DFT results

compound, space group, system, theory, result, measured
spinel cadmium indium sulfide, -, -, HSE, calculated band gap 2.2 eV, "band gap = 2.3 eV (thiospinel, powder, UV-vis/NIR diffuse reflectance)"
monoclinic C2 Cl2 O4 Pb2, C2/m, -, HSE, atomic volume 17 Å3/atom, -
monoclinic Cd1 O6 Sr2 W1, C2/m, -, r²SCAN, atomic volume 14 Å3/atom, -
cubic Ba2 I1 Li1 O6, Fm3̄m, -, r²SCAN, atomic volume 14 Å3/atom, -
trigonal K1 Pt2 Zn2, P3̄m1, -, r²SCAN, net magnetization 0.0 μB/atom, -
orthorhombic As1 Ge1 Se1, Pnna, -, HSEsol, formation energy -0.2 eV per atom, -
orthorhombic B1 Co1 W1, Pnma, "ion: Co, by: vacancy, directions: 1", a learned potential (on structures that it relaxed and DFT didn't), Co vacancy migration barrier from a machine-learned potential 1.94 eV, -
HfAuAl, F-43m, -, HSE, net magnetization 0.0 μB/atom, -